| formula | space group | system | functional | average volume per atom [Å^3/atom] | experiment |
|---|---|---|---|---|---|
| cubic Laves phase LuAl2 | - | - | r2SCAN meta-GGA | 19.0 | - |
| TaSi2C3 | P3m1 | - | r2SCAN meta-GGA | 11.6 | - |
| NbRu2Al | Fm-3m | under an applied pressure of 12 GPa | DFT-LDA | 13.5 | NbRu2Al (Fm-3m) at ambient pressure: volume = 14.43 Å³/atom (diffraction) |
| tetragonal ZrO2 | - | under an applied pressure of 7.5 GPa | DFT (PBE) | 11.1 | ZrO2 (P42/nmc) at ambient pressure: volume = 11.13 Å³/atom (diffraction) |